Calculations on Na2NiTi5O12 (Pm) with r²SCAN+rVV10 yield a net spin moment of 0.0 Bohr magnetons per atom.
Calculations on Li2RhPd (Fm-3m) with GGA-PBE yield a volume per atom of 13 Å^3/atom.
With a learned potential, which relaxed it where DFT didn't, we obtain for Cs2KTlI6 (Fm-3m) a volume V from ML-potential-only geometry optimization of 46.64 Å^3/atom, a ML-potential formation energy at its own relaxed geometry of -1.112 eV/atom and a ML-predicted energy above hull at the ML-relaxed geometry of 98 meV atom⁻¹.
With r²SCAN+U, we obtain for Sr4Co2Fe2O11 (Fmmm) a mass density of 5.41 g/cm3.
With HSE, we obtain for Li3LuO3 (P-31m) a formation energy per atom of -2.5 eV/atom.
With HSE, we obtain for Ba2ZnF6 (I4/mmm) a volume per atom of 15 Å^3/atom.
Calculations on C3H2N2Cl12 (P1) with PBE+D3 yield a volume per atom of 24 Å^3/atom.
Calculations on Y7ScO12 (R-3) with r²SCAN yield a mass density of 4.92 g/cm3, a formation energy ΔE_cp relative to the most competing phases of 3 meV atom⁻¹ and an E_coh per atom of 7.22 eV/atom.
Calculations on ordered Ba0.5Sr0.5ZrO3 (Fm-3m) with r²SCAN yield a net spin moment of 0.0 Bohr magnetons per atom.
Calculations on Rb2Au2ZnAs2 (C2/m) with HSE yield a theoretical bandgap of 2.4 eV.
Calculations on Ni4PtO6 (P2/m) with r²SCAN+rVV10 yield a largest atomic magnetic moment of 1.56 μ_B, a saturation magnetisation μ_0M_s of 0.00 T and a ferromagnetic stabilization energy relative to the lowest competing magnetic order of -73 meV per magnetic atom.
With r²SCAN, we obtain for LuHg2F7 (Imm2) a mass density of 9.38 g/cm3 and an E_coh per atom of 3.77 eV/atom.
Calculations on Rb3Mn2As2F13 (C2/m) with r²SCAN+U yield a ferromagnetic stabilization energy relative to the lowest competing magnetic order of -19.7 meV per magnetic atom.
Calculations on Sr4Fe2Te4I5 (I4/m) with r²SCAN+rVV10 yield a largest atomic magnetic moment of 3.21 μ_B, a saturation magnetisation μ_0M_s of 0.00 T and a ferromagnetic stabilization energy relative to the lowest competing magnetic order of -175 meV per magnetic atom.
Calculations on RuP3 (P-1) with r²SCAN yield a volume per atom of 15 Å^3/atom.
With HSE06+D3, we obtain for VOBr2 (Imm2) a formation energy per atom of -1.6 eV/atom.
Calculations on Mn2O(PO4) (C2/c) with r²SCAN+U yield a mass density of 3.97 g/cm3 and a formation energy ΔE_cp relative to the most competing phases of 21 meV atom⁻¹.
Calculations on NiRhO3 (R-3) (transition: Curie) with PBE linear response, Monte Carlo yield a Curie temperature from linear-response exchange parameters of 254 K.
Calculations on LiBa4B3N6 (R3m) with r²SCAN yield a net spin moment of 0.0 Bohr magnetons per atom.
Calculations on perovskite YFeO3 with r²SCAN+U yield a volume per atom of 11 Å^3/atom. Experimentally, YFeO3 (Pnma) has a volume of 11.19 Å³/atom (diffraction).
Calculations on Ba3MnRu2O9 (P-3m1) with r²SCAN+U yield a mass density of 6.70 g/cm3.
Calculations on K3CoO4 (I-42m) with r²SCAN yield a formation energy per atom of -1.4 eV/atom.
Calculations on LiCrO2 (I41/amd) with r²SCAN yield a largest atomic magnetic moment of 2.38 μ_B, a saturation magnetisation μ_0M_s of 0.00 T and a ferromagnetic stabilization energy relative to the lowest competing magnetic order of -63 meV per magnetic atom. In experiments on LiCrO2 (R-3m), the ordered moment is 2.68 μB (for Cr, give or take 0.13).
Calculations on CoSbS (Pca2_1) with r²SCAN+rVV10 yield a formation energy per atom of -0.4 eV/atom.
With r²SCAN, we obtain for Cu2ZnO4 (I4_1/amd) (ISPIN = 1) a volume per atom of 11 Å^3/atom.
With r²SCAN, we obtain for Ca4Gd3At17 (C2/m) a volume per atom of 48 Å^3/atom.
Calculations on V2O5 (C2/m) with r²SCAN yield a theoretical bandgap of 2.0 eV. Experiment gives V2O5 (Pmmn) a band gap of 2.3 eV.
With r²SCAN+rVV10, we obtain for TlInSnS4 (P2/m) a mass density of 5.07 g/cm3, a formation energy ΔE_cp relative to the most competing phases of 3 meV atom⁻¹ and an E_coh per atom of 3.60 eV/atom.
With HSE, we obtain for CsBi(SO4)2 (P321) a theoretical bandgap of 5.9 eV.
Calculations on LiRuO3 (R-3) with constrained RPA (on PBEsol's bands without spin) yield an on-site Coulomb repulsion U in the frontier d bands from constrained RPA of 2.6 eV, a J_H (cRPA, frontier d bands) of 0.25 eV, a U/W (cRPA, frontier d bands) of 1.48 and an ion-to-ion electron-transfer cost over the orbitals' spread due to hopping of 1.60.
With HSE, we obtain for LuBiO2Cl2 (Amm2) a theoretical minimum direct energy gap of 4.44 eV.
With GGA-PBE, we obtain for La5Pb3I (P6_3/mcm) a formation energy per atom of -0.8 eV/atom.